Simulation summary

* RhAuPb$_{4}$ [I422], (1 0 0) facet, 10.4 Å film: PBEsol mean nearest-neighbour distance 2.815 Å, geometric slab thickness excluding atomic radii 9.211 Å, closest atom–atom distance 2.715 Å
* Cu$_{3}$VSeS$_{3}$ [R3m]: PBEsol crystallographic density D$_{x}$ 4.475 g cm⁻³, mean nearest-neighbour distance 2.240 Å, length of lattice vector a 7.669 Å, length of lattice vector c 9.107 Å, mean bond length at the Se site for 4-fold coordination 2.387 Å, mean bond length at the S site for 4-fold coordination 2.249 Å
* ScAgS$_{2}$ [R3m], (11$\bar{2}$0) facet, 7.4 Å film: PBE CBM depth below vacuum 3.99 eV
* zinc-blende SiGe [F$\bar{4}$3m], (1 1 0) facet, 9.9 Å film, hydrogen-capped: LAK CBM depth below vacuum 3.08 eV
* Ge3Si3N8 [Pm], S substituting for N (site 7 of 8), 1 in 16: PBE+D3(BJ) (remark: doubtful: it includes the strain energy of another functional's geometry) substitutional energy 3.31 eV
* PdSeS [P2$_{1}$/c], (0 0 1) facet, 11.3 Å film: PBEsol mean nearest-neighbour distance 2.269 Å, geometric slab thickness excluding atomic radii 9.360 Å, closest atom–atom distance 2.059 Å
* B2 nickel monoaluminide [Pm$\bar{3}$m], silicon on the aluminum site, 1 in 16: PBE substitutional energy 0.41 eV
* Nb$_{2}$AsP [Imm2], (0 1 0) facet, 6.8 Å film: optB88-vdW surface energy σ 2.46 J m-2
* ZrTiN$_{2}$ [R$\bar{3}$m], (10$\bar{1}$0) facet, 3.6 Å film: PET-MAD-S 1.6 (machine-learned potential) surface energy σ 2.86 J m-2
* In$_{3}$PAsSb [Imm2], (1 0 0) facet, 6.5 Å film: LAK (remark: doubtful: it includes the strain energy of another functional's geometry) surface energy σ 0.57 J m-2
* body-centered cubic niobium metal, (0 0 1) facet, 19.6 Å film: PBEsol D(E) averaged from about 0.2 eV below to about 0.2 eV above E$_{F}$ 1.294 states/eV per atom
* MgCdZnO$_{3}$ [P1], chlorine on the oxygen site (next to 1 Cd and 3 Mg), 1 in 12: PBE (remark: doubtful: it includes the strain energy of another functional's geometry) substitutional energy 2.06 eV
* β-lutetium pyrosilicate, (1 1 0) facet, 15.8 Å film: HSE06@PBE calculated E$_{gap}$ 5.95 eV; vs experimental value: bulk Lu2Si2O7 (C2/m): optical gap 7.15 eV (10 K, exciton peak in synchrotron VUV luminescence excitation)
* Co$_{2}$ZrSi$_{2}$ [I4/mmm], molybdenum on the zirconium site, 1 in 5: BLYP (remark: doubtful: it includes the strain energy of another functional's geometry) substitutional energy 2.70 eV
* VTaC$_{2}$ [P4/mmm], neutral vanadium antisite on the tantalum site, 32-atom cell: PBE D(E) averaged from about 0.4 eV below to about 0.4 eV above E$_{F}$ 0.486 states/eV per atom
* V$_{5}$S$_{4}$ [I4/m]: r2SCAN (remark: doubtful: it includes the strain energy of another functional's geometry) ΔH$_{f}$ -1.06 eV atom⁻¹
* InGa$_{2}$PSb$_{2}$ [Imm2]: PBE+D3 calculated E$_{gap}$ 0.00 eV
* LuNiP [F$\bar{4}$3m], (1 1 0) facet, 4.1 Å film: PBEsol ionization potential 3.34 eV
* InGaN$_{2}$ [Pmn2$_{1}$], (1 0 0) facet, 5.1 Å film: PBEsol ionization potential 5.36 eV
* AuCu3-type YIn$_{3}$: r2SCAN+rVV10 (remark: doubtful: it includes the strain energy of another functional's geometry) ΔH$_{f}$ -0.56 eV atom⁻¹
* In3GaP2As2 [Amm2], neutral As-on-In antisite (site 1 of 2), 32-atom cell: r2SCAN net magnetic moment of the simulation cell (spin only) 0.001 μ_B, largest on-site spin moment 0.000 μ_B
* InGa$_{2}$P$_{3}$ [I$\bar{4}$m2], lead on the indium site, 1 in 5: r2SCAN+rVV10 net magnetic moment of the simulation cell (spin only) 1 μ_B, largest on-site spin moment 0.099 μ_B
* HgZn$_{5}$Te$_{6}$ [Cm], (0 1 0) facet, 19.5 Å film: Stillinger-Weber (force field) surface energy σ 0.70 J m-2
* Nb$_{6}$AlSn [Pm$\bar{3}$]: PBEsol cell volume per atom 17.6 Å³ per atom